At the r2SCAN meta-GGA level, monoclinic Na₂UTe₂O₁₀ (#12) shows a hole mass (along b) of 5.5 m_e, a hole mass (at 15° from a) of 19 m_e and a hole mass (at 15° from the normal to the ab plane) of 44 m_e.
Measurements on C6H4N2O (P21/c) find a volume of 10.66 Å³/atom (295 K, diffraction). At the r2SCAN+rVV10 level, monoclinic C₆H₄N₂O (#14) shows a volume of 10.0 Å³/atom.
According to r2SCAN meta-GGA, orthorhombic Mg₃Zn₉Al₂ (#71) has a wavelength (dip in reflectance) of 690 nm and a reflectance (dip in reflectance) of 70 %.
According to r2SCAN meta-GGA, tetragonal Ba₂Mg₄Zn₃In (#115) has a volume of 27.2 Å³/atom.
At the r2SCAN meta-GGA level, rhombohedral Ti₃TaCo₄ (#166) shows a bulk modulus of 177 GPa.
According to r2SCAN meta-GGA, BaCm2O4 (Pnma) has a mean Bader charge (Ba) of 1.51 e, a mean Bader charge (Cm) of 2.04 e and a mean Bader charge (O) of -1.40 e.
According to r2SCAN meta-GGA, Y4PdBi (P21/m) has a states at Fermi level with spin-orbit coupling of 0.74 per eV per atom.
According to r2SCAN meta-GGA, orthorhombic Mn₄Pd₅In (#47) has a resistivity times mean free path along worst axis of 62.8 ×10⁻¹⁶ Ω m².
At the r2SCAN meta-GGA level, tetragonal CoZn₈ (#139) shows a formation energy of 0.02 eV/atom.
At the r2SCAN meta-GGA level, Er4Pt9Al24 (P-1) shows a mean Bader basin volume (Er) of 16.1 Å³, a mean Bader basin volume (Pt) of 37.9 Å³ and a mean Bader basin volume (Al) of 8.9 Å³.
According to r2SCAN+rVV10, orthorhombic BaPd₂Sb (#59) has an electrons per atom (filled shells, Sb 5p) of 3.9 and a band centre from the Fermi level (filled shells, Sb 5p) of -3.26 eV.
According to r2SCAN+rVV10, C6H12N2O8S2 (P-1) has an electrons per atom (filled shells, C 2p) of 2.8, a band centre from the valence band top (filled shells, C 2p) of -4.10 eV, an electrons per atom (filled shells, H 1s) of 0.5, a band centre from the valence band top (filled shells, H 1s) of -6.65 eV, an electrons per atom (filled shells, O 2p) of 4.9 and a band centre from the valence band top (filled shells, O 2p) of -3.24 eV.
At the r2SCAN meta-GGA level, tetragonal Ca₂BN₂ (#139) shows a log moment slope with log volume of 0.81 and a hydrostatic bulk modulus of 61.0 GPa.
At the r2SCAN meta-GGA level, tetragonal CaRu₂Ge₂ (#139) shows a nearest neighbours (Ru–Ge) of 2.42 Å and a nearest neighbours (Ca–Ru) of 3.27 Å.
According to r2SCAN+rVV10, triclinic C₁₀H₁₃NO₅ (#2) has a formation energy of -0.45 eV/atom.
At the r2SCAN meta-GGA level, tetragonal Ba₂Zn₄SnGe₃ (#115) (remark: metallic, and in good metals electrons carry most of the heat) shows a bulk over shear modulus of 1.66, a longitudinal sound speed of 4.05 km/s, a transverse sound speed of 2.34 km/s, a mean sound speed of 2.60 km/s, a Debye temperature of 274 K and a minimum lattice thermal conductivity of 0.61 W/(m K).